Simulation summary

PBEsol gives tetragonal TaRu2Si [P4/mmm, #123] (lattice parameters set to WRu2Si values) a density of states within about 0.2 eV of the Fermi energy of 0.717 states/eV per atom and an average Fermi velocity of 4.917 10⁵ m/s. WC gives tetragonal Cd5S2Te3 [I-4m2, #119] a hole eff. mass (directional harmonic avg.) of 0.181 m₀. r2SCAN predicts that trigonal HfTi3Si2C6 [P3m1, #156] ((0001) plane strained biaxially by -0.75%) (remark: without LO-TO splitting) has a highest optical phonon frequency at Γ of 815 cm^-1. Experimentally, MgBi2O6 (P42/mnm) has a band gap of 1.8 eV (powder, optical band gap). HSE06 gives MgBi2O6 [P42/mnm] a calculated Eg of 1.21 eV.